magnesium silver boride MgAgB2 (space group P-6m2), P = 6 GPa
functional: PBE
lattice constant a: 4.195 Å
lattice constant c: 3.200 Å
density: 5.237 g/cm³
mean distance to the nearest neighbour: 2.011 Å

cubic lead(II) titanate
functional: r2SCAN+SOC
volume: 12.1 Å³ per atom
experiment: PbTiO3 (P4mm): volume = 12.63 Å³/atom (diffraction)

yttrium indium oxide Y3InO (space group Pm-3m)
functional: MACE-MPA-0 (machine-learned potential)
remark: without LO-TO splitting
highest zone-center phonon frequency: 316 cm⁻¹

indium gallium aluminum nitride InGaAl4N6 (space group P3m1)
functional: revPBE+D3(BJ)
hole mass (harmonic mean over directions): 0.779 m_e

Ti2V2Si3Pd (space group Pmmm)
functional: PBE
volume: 13.9 Å³ per atom

hafnium titanium silicide HfTi3Si4 (space group Pmmm), uniaxial [010] strain of +1%
functional: PBEsol
volume: 14.9 Å³ per atom

tantalum niobium nitride TaNbN2 (space group Imm2)
functional: PW91
hole mass (harmonic mean over directions): 0.157 m_e

manganese gallium tin oxide MnGa2SnO6 (space group P-6m2)
functional: PBEsol
volume: 11.4 Å³ per atom